3C-silicon carbide (F$\bar{4}$3m); PBE; ν$_{VRH}$: 0.158; H$_V$ (empirical estimate): 28.66 GPa; v$_L$ (polycrystal): 12.22 km/s; transverse sound velocity v$_t$ of the polycrystalline aggregate: 7.787 km/s; Debye temperature from elastic wave velocities: 1159 K; vs experimental value: Poisson's ratio = 0.17 (3C, 298 K, isotropic aggregate average from single-crystal elastic constants), Vickers hardness = 26 GPa (β), longitudinal speed of sound = 11.2 km/s (cubic), Debye temperature = 1200 K (3C); SiC (phase not stated): transverse speed of sound = 7.43 km/s (ultrasonic)
SrMgTi$_2$O$_6$ (Fm$\bar{3}$m); PBEsol; ν$_{VRH}$: 0.264; v$_L$ (polycrystal): 8.687 km/s; transverse sound velocity v$_t$ of the polycrystalline aggregate: 4.918 km/s; Debye temperature from elastic wave velocities: 722.2 K
cubic perovskite SrWO$_3$; PBEsol; ν$_{VRH}$: 0.332; v$_L$ (polycrystal): 6.137 km/s; transverse sound velocity v$_t$ of the polycrystalline aggregate: 3.077 km/s; Debye temperature from elastic wave velocities: 442.2 K
LiMgF$_3$ (Pm$\bar{3}$m); PBEsol; ν$_{VRH}$: 0.263; v$_L$ (polycrystal): 7.220 km/s; transverse sound velocity v$_t$ of the polycrystalline aggregate: 4.094 km/s; Debye temperature from elastic wave velocities: 598.2 K
HfC (hafnium carbide) (Fm$\bar{3}$m), with the lattice vectors of TaC; optB88-vdW; ν$_{VRH}$: 0.233; v$_L$ (polycrystal): 7.009 km/s; transverse sound velocity v$_t$ of the polycrystalline aggregate: 4.138 km/s; Debye temperature from elastic wave velocities: 610.8 K; vs experimental value: unstrained HfC (Fm-3m): Poisson's ratio = 0.17 (298 K), Debye temperature = 553 K (from elastic constants, per gram-atom basis, average or preferred value)
MgO (magnesium oxide); PBE+SOC; ν$_{VRH}$: 0.188; v$_L$ (polycrystal): 9.455 km/s; transverse sound velocity v$_t$ of the polycrystalline aggregate: 5.860 km/s; Debye temperature from elastic wave velocities: 906.1 K; vs experimental value: Poisson's ratio = 0.18 (rock salt, 293 K), longitudinal speed of sound = 9.71 km/s (rock salt, polycrystal), transverse speed of sound = 6.014 km/s (rock salt, 300 K, Hill average of single-crystal constants, ultrasonic pulse), Debye temperature = 950 K (from elastic constants, approximate value)
ZnTe (F-43m); PBEsol; ν$_{VRH}$: 0.294; v$_L$ (polycrystal): 3.812 km/s; transverse sound velocity v$_t$ of the polycrystalline aggregate: 2.058 km/s; Debye temperature from elastic wave velocities: 226.0 K; vs experimental value: Poisson's ratio = 0.3, longitudinal speed of sound = 3.8 km/s (298 K), Debye temperature = 223.2 K (0 K value from elastic constants)
body-centered cubic barium; r²SCAN; ν$_{VRH}$: 0.212; vs experimental value: Poisson's ratio = 0.28 (bcc, polycrystal, derived from measured elastic moduli)
rock-salt TiC (Fm-3m); PBEsol; ν$_{VRH}$: 0.215; v$_L$ (polycrystal): 10.18 km/s; transverse sound velocity v$_t$ of the polycrystalline aggregate: 6.132 km/s; Debye temperature from elastic wave velocities: 940.6 K; vs experimental value: Poisson's ratio = 0.184, longitudinal speed of sound = 10.03 km/s (298 K), transverse speed of sound = 6.1 km/s (ceramic, 96% dense, pulse-echo ultrasonic), Debye temperature = 923 K
B1 cadmium selenide; PBE; ν$_{VRH}$: 0.304; v$_L$ (polycrystal): 3.800 km/s; transverse sound velocity v$_t$ of the polycrystalline aggregate: 2.016 km/s; Debye temperature from elastic wave velocities: 233.4 K; vs experimental value: CdSe (P63mc): Poisson's ratio = 0.38 (polycrystal, 295 K, from pulse-echo speeds of sound), longitudinal speed of sound = 3.68 km/s (polycrystal, 295 K, ultrasonic pulse-echo), transverse speed of sound = 1.54 km/s (300 K), Debye temperature = 181 K
rock-salt ScN (Fm-3m); PBE; ν$_{VRH}$: 0.191; v$_L$ (polycrystal): 9.796 km/s; transverse sound velocity v$_t$ of the polycrystalline aggregate: 6.057 km/s; Debye temperature from elastic wave velocities: 880.3 K; vs experimental value: Debye temperature = 721 K
Sn$_3$As$_4$ (P$\bar{4}$3m); r2SCAN+SOC; ν$_{VRH}$: 0.253; v$_L$ (polycrystal): 3.712 km/s; transverse sound velocity v$_t$ of the polycrystalline aggregate: 2.134 km/s; Debye temperature from elastic wave velocities: 232.1 K
cubic CsSnCl3 (Pm-3m); PBE+SOC; ν$_{VRH}$: 0.312; v$_L$ (polycrystal): 3.286 km/s; transverse sound velocity v$_t$ of the polycrystalline aggregate: 1.718 km/s; Debye temperature from elastic wave velocities: 173.4 K
NaPF6 (Fm-3m); PBE; ν$_{VRH}$: 0.307; v$_L$ (polycrystal): 4.684 km/s; transverse sound velocity v$_t$ of the polycrystalline aggregate: 2.470 km/s; Debye temperature from elastic wave velocities: 331.1 K
ordered Sn$_{0.125}$Si$_{0.875}$ (P$\bar{4}$3m), with the lattice vectors of GeSi$_7$; r²SCAN; ν$_{VRH}$: 0.269; v$_L$ (polycrystal): 7.781 km/s; transverse sound velocity v$_t$ of the polycrystalline aggregate: 4.377 km/s; Debye temperature from elastic wave velocities: 530.6 K
zinc-blende magnesium selenide (F$\bar{4}$3m); PBE; ν$_{VRH}$: 0.340; v$_L$ (polycrystal): 4.581 km/s; transverse sound velocity v$_t$ of the polycrystalline aggregate: 2.257 km/s; Debye temperature from elastic wave velocities: 251.7 K
zinc-blende InP (F-43m); RPBE; ν$_{VRH}$: 0.262; H$_V$ (empirical estimate): 4.625 GPa; v$_L$ (polycrystal): 4.624 km/s; transverse sound velocity v$_t$ of the polycrystalline aggregate: 2.624 km/s; Debye temperature from elastic wave velocities: 288.8 K; vs experimental value: Poisson's ratio = 0.292 (isotropic average of measured elastic constants), microindentation hardness = 430 kgf/mm², or 4.22 GPa (zinc blende, 20 g load, PMT-3 microhardness tester), longitudinal speed of sound = 5.13 km/s (zincblende, 300 K), transverse speed of sound = 3.1 km/s (zincblende, 300 K), Debye temperature = 322 K (referred to 0 K)
zinc-blende aluminum phosphide, with the lattice vectors of GaP; PBEsol; ν$_{VRH}$: 0.291; v$_L$ (polycrystal): 8.035 km/s; transverse sound velocity v$_t$ of the polycrystalline aggregate: 4.365 km/s; Debye temperature from elastic wave velocities: 533.3 K; vs experimental value: unstrained AlP (F-43m): Debye temperature = 687 K (300 K)
Cr3InN (Pm-3m); PBEsol; ν$_{VRH}$: 0.280; v$_L$ (polycrystal): 7.096 km/s; transverse sound velocity v$_t$ of the polycrystalline aggregate: 3.920 km/s; Debye temperature from elastic wave velocities: 574.4 K
AgPO3 (Fd-3m); r²SCAN; ν$_{VRH}$: 0.307; v$_L$ (polycrystal): 7.608 km/s; transverse sound velocity v$_t$ of the polycrystalline aggregate: 4.016 km/s; Debye temperature from elastic wave velocities: 627.4 K
Pb$_4$C$_3$Ge (P$\bar{4}$3m); PBE; ν$_{VRH}$: 0.279; v$_L$ (polycrystal): 3.462 km/s; transverse sound velocity v$_t$ of the polycrystalline aggregate: 1.916 km/s; Debye temperature from elastic wave velocities: 225.1 K
cubic palladium disulfide; LDA; ν$_{VRH}$: 0.406; v$_L$ (polycrystal): 5.280 km/s; transverse sound velocity v$_t$ of the polycrystalline aggregate: 2.101 km/s; Debye temperature from elastic wave velocities: 279.3 K
spinel zinc gallate; PBE; ν$_{VRH}$: 0.301; v$_L$ (polycrystal): 6.783 km/s; transverse sound velocity v$_t$ of the polycrystalline aggregate: 3.618 km/s; Debye temperature from elastic wave velocities: 544.0 K
Si$_3$As$_4$ (P$\bar{4}$3m); r2SCAN+SOC; ν$_{VRH}$: 0.216; v$_L$ (polycrystal): 5.525 km/s; transverse sound velocity v$_t$ of the polycrystalline aggregate: 3.324 km/s; Debye temperature from elastic wave velocities: 393.1 K